At the CHGNet 0.3.0 (machine-learned potential) level, Mg8PSe7 [Cm] (far pair) shows a defect–defect interaction energy (negative if attractive) of 0.024 eV.

At the r²SCAN level, hexagonal Zn3Se2Te [#186] shows a computed bandgap energy of 1.1 eV.

According to r²SCAN+D3(BJ), hexagonal Ti4C3S [#194] has a formation enthalpy of -1.3 eV per atom.

According to r²SCAN+rVV10, a cubic ZnCuAs(110) slab [#216] (6.1 Å film) has a work function of 4.8 eV.

At the GGA-PBEsol level, a (001) film of HfCrP (about 8 Å thick, with Fe for the outermost Hf) (remark: doubtful) shows a work function of 4.5 eV.

According to HSE, Mg substituting for Li in LiHFeAsO5 [P-1] (1 in 4) (remark: not the ground state) has a computed largest energy gap near the Fermi level of 2.361 eV, a computed highest occupied to lowest unoccupied eigenvalue gap of 0.284 eV, a total spin magnetic moment of the cell of 19 μ_B and a largest local spin magnetic moment μ_spin of 4.234 μ_B.

Experiment gives MnLa4OSe6 (P63mc) a = 9.76, c = 7.072 Å (153 K, X-ray diffraction). At the r²SCAN level, hexagonal MnLa4OSe6 [#186] shows an a of 9.808 angstrom and a cell length c of 7.111 angstrom.

According to r²SCAN, rhombohedral ordered Hf1.5Zr0.5CN [#160] has an atomic volume of 12 A^3/atom.